Calculated properties

DFT-LDA predicts that trigonal CdMgTe$_2$ (P3m1, no. 156) (-1.5% [11-20] uniaxial strain) has a volume of 32.7 A^3/atom. PBE+U gives orthorhombic BaCr$_2$O$_{10}$P$_2$ (Fddd, no. 70) a largest local magnetic moment (spin contribution) of 2.600 μB. PBE0@PBE predicts that zinc-blende AlAs (F-43m) (-2.4% uniaxial strain along [001]) has a calculated smallest direct gap of 3.160 eV. Experiment gives unstrained AlAs (zincblende, F-43m) a smallest direct gap of 3.03 eV (300 K, excitonic gap, high impurity content, photoluminescence). SevenNet-0 (machine-learned potential) gives tetragonal hafnium germanate (P-4m2, no. 115) a volume of 10.9 A^3/atom. When HfGeO4 (I41/a) is measured, the volume is 10.34 Å³/atom (diffraction). r2SCAN meta-GGA gives orthorhombic Ge$_4$Hf$_2$NbTa (Pmmm, no. 47) a density of states within about 0.2 eV of the Fermi energy of 0.456 states/eV per atom. DFT-LDA gives a sheet of BiSSbTe$_2$ (remark: doubtful) an electron affinity (EA) of 4.21 eV. GW (G0W0 from PBE) predicts that Ge4STe3 (Pm) (remark: doubtful) has a calculated smallest direct gap of 0.300 eV. revPBE predicts that trigonal CdPbTe$_2$ (P3m1, no. 156) (remark: doubtful: it includes the strain energy of another functional's geometry) has a heat of formation of -0.38 eV atom⁻¹. PET-OMat-S (machine-learned potential) gives InGaN2 (R3m) (+2.25% biaxial strain in the (0001) plane) an E$_{strain}$ of 12.19 meV atom⁻¹ and an average of the two in-plane principal stresses (tension taken as positive) of 6.075 GPa. r2SCAN meta-GGA predicts that trigonal cadmium tin arsenide (P3m1, no. 156) (at a pressure of 2 GPa) has a density of states within about 0.2 eV of the Fermi energy of 0.138 states/eV per atom. PBE+U gives trigonal Ge$_4$O$_{14}$Pb$_3$V$_2$ (P321, no. 150) a largest local magnetic moment (spin contribution) of 1.860 μB. PBE+D3(BJ) gives hexagonal HfSSe (P-6m2, no. 187) (at a pressure of 1 GPa) a volume of 22.2 A^3/atom. DFT (PBE) gives orthorhombic Si$_6$Ta$_2$W (C222, no. 21) a volume of 14.4 A^3/atom. GFN1-xTB (tight binding) gives hexagonal boron phosphide (P-6m2, no. 187) a stiffness matrix element C33 of 22.91 GPa, a stiffness matrix element C44 of 1.22 GPa and a Poisson's ratio (Hill) of 0.288. In the lab, BP (F-43m) shows a Poisson's ratio of 0.19. DFT (PBEsol) predicts that orthorhombic Ga$_2$InP$_3$ (Imm2, no. 44) ((001)-plane biaxial strain: +1%) has a calculated bandgap of 1.17 eV. PBEsol+D3 predicts that cubic gold(I) oxide (Pn-3m, no. 224) has a stiffness matrix element C11 of 117.0 GPa, a stiffness matrix element C12 of 123.5 GPa and a stiffness matrix element C44 of -3.68 GPa.